Simulation summary

LiAuF6 (space group R-3) was studied in DFT-HSE06, where its calculated band gap equals 4.27 eV.

Within DFT-r2SCAN, Ba4Pd11Cd2 (space group R-3m) is found to have a calculated band gap of 0.00 eV.

Within r²SCAN+rVV10, BaPb(BO3)2 (space group R-3) is found to have a calculated band gap of 2.58 eV.

Ruddlesden-Popper Rb3Cd2Cl7 was studied in r²SCAN+rVV10, where its calculated band gap equals 3.22 eV.

NaSbF4 (space group P21/c) was studied in DD-r²SCANH with spin-orbit coupling, where its calculated band gap equals 7.72 eV.

Sr3Ca3IrPt2 (space group P-62m) was studied in DFT-r2SCAN, where its calculated band gap equals 0.00 eV.

Ba2Ca2Bi2O (space group I4/mmm) was studied in DFT-HSE06, where its calculated band gap equals 0.86 eV.

Within DFT-r2SCAN, delafossite AgScO2 is found to have a calculated band gap of 2.52 eV. As measured, it has an optical gap of 3.8 eV (powder, diffuse reflectance).

Within DFT-HSE06, BiZnO2Cl (space group P21/m) is found to have a calculated band gap of 4.63 eV.

fergusonite LaNbO4 was studied in DFT-HSE06, where its calculated band gap equals 5.36 eV. In experiments on it, the band gap is 4.35 eV (monoclinic fergusonite, powder, UV-vis diffuse reflectance).

Within r²SCAN+rVV10, Li5ReO6 (space group C2/m) is found to have a calculated band gap of 2.63 eV.

Within DFT-PBE, CeN (space group Fm-3m) is found to have a calculated band gap of 0.00 eV. When it is measured, the band gap is 0 eV (a metal, no gap).

Within r²SCAN+rVV10, CsNb3Bi2Sb3 (space group P63/mmc) is found to have a calculated band gap of 0.00 eV.

LiNbOCl4 (space group C2) was studied in DFT-HSE06, where its calculated band gap equals 3.74 eV.

orthorhombic perovskite ScAlO3 was studied in PBE0, where its calculated band gap equals 7.38 eV.

Within DFT-HSE06, rutile SnO2 (space group P42/mnm) is found to have a calculated band gap of 2.92 eV. When SnO2 (P42/mnm) is measured, the band gap is 3.6 eV (n-type).